Simulation summary

Sn₂Ge₂Te₅Se₃ (P1) was studied in HISS (remark: doubtful: it relaxed to a cell whose proportions differ from the given one's by over 8%), where its volume equals 34 Å³ per atom. As measured, MnGa2S4 (C2/c) has a volume of 20.77 Å³/atom (diffraction). MnGa2S4 (I-4) was studied in DFT (PBEsol), where its volume equals 21 Å³ per atom. Within DFT-LDA, BeZnS₂ (Pmn2₁) is found to have a volume of 16 Å³ per atom. MgY₂Rh₂ (Immm) (at a pressure of 6 GPa) was studied in MACE-MPA-0 (machine-learned potential), where its volume equals 20 Å³ per atom. NbVS₅ (P2₁/m) was studied in PET-MAD-S 1.6+D3(BJ) (machine-learned potential), where its volume equals 22 Å³ per atom. Y2LaSi6 (P6/mmm) was studied in r2SCAN meta-GGA, where its volume equals 20 Å³ per atom. Within SevenNet-l3i5 (machine-learned potential), MgCu₂GeSe₃Te (Cm) is found to have a volume of 25 Å³ per atom. LaAgCdSb2 (P3m1) (at 4 GPa) was studied in PET-OMat-S+D3(BJ) (machine-learned potential), where its volume equals 26 Å³ per atom. Within rVV10, Ta₂NbS₆ (Cm) is found to have a volume of 20 Å³ per atom. GaAl2N3 (Immm) was studied in PET-OMat-S+D3(BJ) (machine-learned potential), where its volume equals 9 Å³ per atom. LuMoN₃ (Cmcm) was studied in r2SCAN meta-GGA, where its volume equals 13 Å³ per atom. Sr₄ZrPb₃O₁₂ (P-1) was studied in CHGNet 0.3.0 (machine-learned potential), where its volume equals 15 Å³ per atom. Within WC, W₄TaN₅ (P-6m2) is found to have a volume of 10 Å³ per atom. Within MACE-MPA-0 (machine-learned potential), Co₂NiSi₃P₆ (C2) (at a pressure of 8 GPa) is found to have a volume of 15 Å³ per atom. Ti₃P (Pm-3n) was studied in DFT (PBEsol), where its volume equals 14 Å³ per atom. NaGaSSe (I212121) was studied in HISS, where its volume equals 24 Å³ per atom.